We ran r2SCAN on RbTaO3 (Cmcm) and found that its volume per atom is 15.2 A^3/atom. In experiments on RbTaO3 (C2/m), the volume is 16.53 Å³/atom (diffraction).